Computed values

Nb3Ir (Pm-3n) by r2SCAN, Reuss's bound at 300 K => B_R (300 K, r2SCAN) 228.6 GPa
BeCsF3 (Pnma) by r2SCAN+rVV10 => E_form -3.4 eV/atom
YLi5S4 (P2/m), (201) surface by r2SCAN => specific surface energy 0.5 J/m²
Mg3Te2Se (Cmc21), temperature: 300 by r2SCAN+rVV10 => κ_L along c at room temperature (r2SCAN-BTE) 8.76 W/m-K
CaZn(CO3)2 (R-3) by HSE06 => theoretical minimum direct band gap 7.12 eV
WCu2Se4 (I-42m) by a photodiode's simulation (drift-diffusion, with HSE06's gap and carriers and r2SCAN+rVV10's spectrum) (remark: for evenly absorbed light, since the calculation absorbs none) => photodiode 3 dB bandwidth 13.61 GHz, saturation photocurrent per unit area 4279.9 A/cm²
ZnRh3Sc2 (P-3m1), (0001) surface by r2SCAN => specific surface energy 2.1 J/m²
SnNiO3 (R-3) by HSE06 => theoretical energy band gap 3.4 eV
PrAlO3 (R-3c) by r2SCAN => absolute ratio of negative- to positive-Grüneisen mode contributions to thermal expansion at room temperature, calculated with r²SCAN 0.00 %, r2SCAN full-QHA average linear CTE at room temperature 8.4 ppm/K, absolute deviation from 5 × 10⁻⁶/K of the average CLTE between 300 and 1000 K, calculated with r²SCAN 4.72 ppm/K
LaCa4Te5 (I4/m) by r2SCAN+rVV10 => shear elastic modulus 27 GPa, E 68 GPa
WTa (Cmmm), (110) surface by r2SCAN+rVV10 => electron work function 4.5 eV
Y3AsTe3 (P21/m) by r2SCAN+rVV10 => shear elastic modulus 28 GPa, E 70 GPa
TiHf2O6 (Pbcn) by r2SCAN => ρ_calc 8.09 g/cm3, decomposition energy (negative if stable) 25 meV per atom, cohesive energy 7.47 eV/atom
PtGeTe (P213) by HSE06 => largest principal value of the lattice thermal conductivity tensor at room temperature (HSE06, phonon BTE) 17.99 W/m-K
VTl3O4 (Imm2) by HSE06 => theoretical energy band gap 3.4 eV
ordered ZnSnSb0.5P1.5 (C2) by r2SCAN+rVV10 => max. principal κ_L (300 K, BTE, r2SCAN) 19.96 W/m-K, κ_L enhancement of the isotopically pure crystal over natural abundance at room temperature in r2SCAN with van der Waals interactions 7.9 %
gamma-LiBO2 by r2SCANh => E_form -2.6 eV/atom [lab value: LiBO2 (P21/c): formation enthalpy -1022 kJ/mol (at 298 K)]
TaGe (P213) by anisotropic Eliashberg theory in PBEsol => superconducting transition temperature from anisotropic Eliashberg theory 0.0 K
ZrCa6Se8 (Fm-3m) by r2SCAN => E_form -2.2 eV/atom
CsGdCdTe3 (Cmcm), (130) surface by r2SCAN+rVV10 => specific surface energy 0.4 J/m²
In2Ti2N (P-3m1) by r2SCAN => E_form -0.8 eV/atom
ReBa2NaO6 (I4/m) by r2SCAN => E_form -2.5 eV/atom
Sn2BeMgP4 (I-4), (100) surface by r2SCAN+rVV10 => specific surface energy 1.1 J/m²
SnAlCuS4 (Imma), gap: HSE06, wavelength: 589, thickness: 500 by r2SCAN => theoretical E_P at the smallest direct gap 0.85 eV
chalcopyrite ZnSiAs2 by Boltzmann equation in r2SCAN => ratio of coherence conductivity κ_c to total lattice thermal conductivity κ_L at room temperature (BTE with the r2SCAN functional) 0.72 %, highest-to-lowest directional ratio of lattice thermal conductivity κ_l at room temperature obtained by solving the BTE with r2SCAN force constants 1.08, lowest directional κ_L at room temperature (r2SCAN, phonon BTE) 20.90 W/m-K, mean fractional phonon linewidth at room temperature from r²SCAN Boltzmann transport calculations 0.46 %, directionally averaged lattice thermal conductivity κ_L at room temperature from the r2SCAN phonon BTE 22.01 W/m-K [lab value: thermal conductivity 14 W/(m K) (300 K)]
GaMnNi2 (I4/mmm) by r2SCAN+rVV10 => net magnetic moment μ 1.2 μB/atom [lab value: GaMnNi2 (phase not stated): saturation moment per atom 1.04 μB (ground-state moment)]
TlNaTe (P4/nmm) by perturbation theory (r2SCAN) => electronic relative permittivity ε_el provided to AMSET 8.6
Ga2Mg2SrN4 (Cm) by r2SCAN => shear elastic modulus 74 GPa, E 187 GPa
Bi2Sr5O2 (P4/mmm) by strained cells' stresses (r2SCAN+rVV10) => longitudinal elastic modulus (AMSET input) 85 GPa
CrPd2Cu (P4/mmm) by r2SCAN, from the optical spectrum => free-carrier plasma energy 4.98 eV
ordered Mg0.5Cd0.5Se (Pmn21), (122) surface by r2SCAN+rVV10 => specific surface energy 0.6 J/m²
BiFeB2O6 (R-3) by Boltzmann equation in r2SCAN+U (remark: without scattering by spins) => ratio of maximum to minimum directional lattice thermal conductivity at room temperature from the Boltzmann transport equation with r2SCAN+U 1.17, r2SCAN+U BTE phonon thermal conductivity κ_ph in the direction of poorest heat conduction at room temperature 4.37 W/m-K, mean phonon thermal conductivity κ_ph at room temperature calculated using r2SCAN with a Hubbard U correction 4.88 W/m-K